## rock-salt SiC (Fm-3m), (001) plane strained biaxially by +2%
PBEsol results
V/N: 8.4 Å3/atom
expt.: unstrained SiC (R3m): volume 10.35 Å³/atom (diffraction)

## AlTaS2Se2, isolated sheet
PBE results
formation enthalpy: -0.82 eV atom⁻¹

## Mg2CdZnTe4 (Cm)
r2SCAN+D3(BJ)-ATM results
remark: doubtful: it includes the strain energy of another functional's geometry
formation enthalpy: -0.77 eV atom⁻¹

## In2Ga3AlP6 (Cm), at 6 gigapascals
LDA results
remark: doubtful: the average over energy may be far from the value at the Fermi level itself, and can even change the other way
near-Fermi-level density of states (DOS, window half-width ≈ 0.4 eV): 0.283 states/eV per atom